Q: What does GGA-PBEsol give for ZnCdIn4Se8 (C2) (-0.5% uniaxial strain along [001])?
A: The harmonic mean of the directional hole effective masses is 0.218 mₑ, the strain energy is 0.122 meV/atom and the σ (uniaxial, tension positive) is -0.238 GPa.

Q: What does GGA-PBE give for W2MoO9 (Cmmm) (-1% biaxial strain in the (010) plane)?
A: The strain energy is 4.747 meV/atom and the mean in-plane stress σ∥ (positive = tensile) is -4.851 GPa.

Q: What does GGA-PBEsol give for Bi₂FeO₆Sc (No. 146)?
A: The harmonic mean of the directional hole effective masses is 3.266 mₑ and the maximum spin magnetic moment on a single atom is 3.938 Bohr magnetons.

Q: What does GGA-PBE give for As₂CoP₂ (No. 14)?
A: The a-axis length is 4.880 angstrom, the b-axis length is 4.843 angstrom, the cell parameter along the c axis is 7.001 angstrom and the angle β between the conventional lattice vectors a and c is 100.5 deg.

Q: What does GW (G0W0@LDA) give for OsSb₂ (No. 58)?
A: The computed band-gap energy is 0.75 eV.
As measured, it has an optical gap of 0.21 eV (at 298 K, by diffuse reflectance).

Task: estimate the LDA result for B2 AlNi (-2% uniaxial deformation along [111]).
Answer: mean atomic volume 11.2 Å³ per atom
In the lab, unstrained AlNi (Pm-3m) shows a volume of 11.96 Å³/atom (diffraction).

Q: What does rev-vdW-DF2 give for SnZnSe2 (P-6m2)?
A: The E_f is -0.35 eV/atom.

Q: What does AM05 give for CO₂ (No. 180)?
A: The computed band-gap energy is 6.00 eV.

Task: estimate the rev-vdW-DF2 result for WCrP2Cl2 (P-6m2) (at 1 GPa).
Answer: electronic density of states near the Fermi level (within about 0.2 eV) 0.824 states/eV per atom

Task: estimate the MS2 result for a sheet of VS2 (+3% uniaxial strain in its plane, at right angles to a shortest lattice vector).
Answer: maximum spin magnetic moment on a single atom 0.897 Bohr magnetons

Q: What does GGA-PBEsol give for Co₇Mo₃W₃ (No. 160) (+1% uniaxial deformation along [0001])?
A: The average lateral strain is -0.233 %.

Task: estimate the r²SCAN result for zinc-blende GaP (F-43m).
Answer: density ρ 4.135 g cm⁻³, average nearest-neighbor distance ⟨dNN⟩ 2.359 angstrom, a-axis length 5.449 angstrom and average of the 4 shortest interatomic distances from the P site 2.359 angstrom
As measured, GaP (F-43m) has a density of 4.129 g/cm³ (zincblende) and a = 5.45 Å (zincblende, table headed low temperature).